Simulation summary

Crystal & Space group & System & lab value & Method & Remark & Result \\
\hline
chalcopyrite FeAgSe$_{2}$ & - & - & - & BLYP & - & spin moment of Fe 3.15 μB \\
brownmillerite-type Fe$_{2}$Ca$_{2}$O$_{5}$ & - & - & ordered moment = 4.5 μB (for Fe, 4.2 K) & DFT (r2SCAN) & - & spin moment of Fe 3.73 μB \\
SrFe12O19 & P63/mmc & - & - & HSE06+D3 & D3 may have made this false & spin moment of Fe 3.99 μB; spin moment of O 0.39 μB \\
FePS$_{3}$ & C2/m & - & ordered moment = 4.52 μB (monoclinic layered, single crystal, for Fe, 2 K, single-crystal neutron diffraction) & revPBE & - & spin moment of Fe 3.31 μB \\
D03 Fe$_{3}$Si & - & - & ordered moment = 1.35 μB (DO3 ordered, for Fe, polarized neutron diffraction) & MS2 & - & spin moment of Fe 2.44 μB \\
FeBiBa$_{2}$S$_{5}$ & Pnma & - & ordered moment = 3.78 μB (for Fe, at a low temperature, by neutron diffraction, on a powder) & r²SCAN0 & - & spin moment of Fe 3.79 μB \\
filled skutterudite Fe$_{4}$LaSb$_{12}$ & - & - & - & vdW-DF3-opt2 & - & spin moment of Fe 0.29 μB \\
orthorhombic perovskite FeTmO$_{3}$ & - & - & - & r²SCAN0 & 4f moments left out & spin moment of Fe 4.05 μB \\
spinel Cr$_{2}$FeO$_{4}$ & - & - & - & revPBE & - & spin moment of Fe 3.15 μB; spin moment of Cr 2.43 μB \\
YFe3 & R-3m & - & ordered moment = 1.77 μB (polycrystal, for Fe, 2 K, mean over Fe sites) & DFT-PBEsol & - & spin moment of Fe 1.95 μB \\
bcc Fe & Im-3m & - & ordered moment = 2.2 μB (for Fe, neutron scattering) & r²SCAN+D4 & - & spin moment of Fe 2.80 μB \\
marcasite FeTe$_{2}$ & Pnnm & - & - & r²SCAN-L & - & spin moment of Fe 0.00 μB \\
orthorhombic FeYO$_{3}$ & Pnma & - & - & rev-vdW-DF2 & - & spin moment of Fe 3.49 μB \\
PbFeO$_{4}$B & Pnma & - & - & r²SCAN+rVV10 & - & spin moment of Fe 3.81 μB \\
awaruite (Ni$_{3}$Fe) & - & - & ordered moment = 2.97 μB (Cu3Au type, for Fe, ordered, neutron diffraction), ordered moment = 0.65 μB (for Ni, neutron diffraction) & vdW-DF-cx & - & spin moment of Fe 2.86 μB; spin moment of Ni 0.67 μB \\
L12 Pd$_{3}$Fe & Pm-3m & - & ordered moment = 3 μB (Cu3Au (L1_2) type, ordered, for Fe, extrapolated to 0 K, neutron diffraction and magnetization), ordered moment = 0.42 μB (ordered, for Pd) & DFT-PBEsol & - & spin moment of Fe 3.29 μB; spin moment of Pd 0.35 μB \\
Fe$_{2}$B$_{2}$O$_{5}$ & P-1 & r2SCAN+U relaxed structure & - & r²SCAN with its own U and V & - & spin moment of Fe 3.46 μB \\
FeNdO$_{3}$ perovskite & - & - & ordered moment = 4.57 μB (for Fe, 43 K, neutron powder diffraction) & vdW-DF-cx & 4f moments left out & spin moment of Fe 3.52 μB \\
FeBr$_{2}$ & P-3m1 & - & ordered moment = 4.4 μB (CdI2-type, for Fe) & DFT-PBE & - & spin moment of Fe 3.48 μB \\
FeSO$_{4}$ & Pnma & - & FeSO4 (CrVO4 type, Cmcm): ordered moment = 4.1 μB (for Fe) & PBE+D3 & D3 may have made this false & spin moment of Fe 3.30 μB \\
FeK$_{2}$Ge$_{3}$Se$_{8}$ & P2$_{1}$ & - & - & BLYP & it relaxed far from the starting structure & spin moment of Fe 3.16 μB \\
Y3Fe5O12 & Ia-3d & - & ordered moment = 3.75 μB (garnet, for Fe, octahedral (a) site, polarized neutron diffraction) & PBE+U & - & spin moment of Fe 3.87 μB \\
orthorhombic Fe$_{2}$CuS$_{3}$ & - & - & ordered moment = 3.2 μB (orthorhombic cubanite, single crystal, for Fe, neutron diffraction) & r²SCAN0 & - & spin moment of Fe 3.67 μB \\
ferberite (FeWO4) & P2/c & - & ordered moment = 4.75 μB (for Fe, at 30 K, by neutron diffraction, on a powder) & DFT (LDA) & - & spin moment of Fe 3.10 μB \\